Simulation summary

SrHgIn3 (I4mm)
functional: r2SCAN+D3(BJ)+SOC
V/N: 27.1 Å^3/atom

Ti2NbSb (Ama2), (001) biaxial strain, ε = -0.75%
functional: LAK
D(E) averaged from about 0.2 eV below to about 0.2 eV above EF: 1.209 states/eV per atom

NaMnO2 (P2/c), [001] axis strained uniaxially by +0.75%
functional: PET-OMat-S (machine-learned potential)
V/N: 11.4 Å^3/atom
expt.: unstrained NaMnO2 (C2/m): volume 10.70 Å³/atom (diffraction)

InVO4 (Cmcm), (001)-plane biaxial strain: +3%, cell clamped out of plane
functional: HSE06
electron effective mass: 1.86 m_0

Zr4CoPdP2 (Pm)
functional: r²SCAN
remark: doubtful: it includes the strain energy of another functional's geometry
formation energy per atom: -1.01 eV per atom

CdPbO2 (Pmm2), under 8 GPa pressure
functional: CHGNet 0.3.0+D3(BJ) (machine-learned potential)
V/N: 14.7 Å^3/atom

LaYAl2O6 (Imm2), uniaxial [100] strain of +1.6%, laterally clamped
functional: r²SCAN
orientationally averaged effective hole mass (harmonic average): 1.655 m_0
strain energy per atom: 2.991 meV atom⁻¹
uniaxial stress σ (positive in tension): 6.020 GPa

C10H14O4Pt (P-1), (001) biaxial strain, ε = +0.5%
functional: HSE06
calculated minimum vertical band gap: 3.655 eV

Ca3MgZn2N2Sb2 (Pm)
functional: PET-OMat-S (machine-learned potential)
modulus of rigidity (Hill average): 19.69 GPa
Hill-averaged Young's modulus: 51.39 GPa
Poisson's ratio from the Hill-averaged bulk and shear moduli: 0.305
polycrystalline P-wave velocity: 4.018 km s⁻¹
transverse acoustic velocity vT in polycrystalline form: 2.128 km s⁻¹
Debye temperature (elastic): 257.1 K

Fe3Sn (Pm-3n)
functional: v2-sregTM
net magnetization: 1.95 μB per atom
expt.: Fe3Sn (P63/mmc): saturation moment per atom 1.7 μB (single crystal, 2 K, SQUID magnetometry)

CrRh2Te4 (C2/m)
functional: r²SCAN
D(E) averaged from about 0.2 eV below to about 0.2 eV above EF: 0.420 states/eV per atom
near-EF spin polarization: 26.64 %
highest spin magnetic moment among all atomic sites: 3.182 μB

BaMnBi2O8 (C2/m)
functional: r²SCAN
net magnetization: 0.25 μB per atom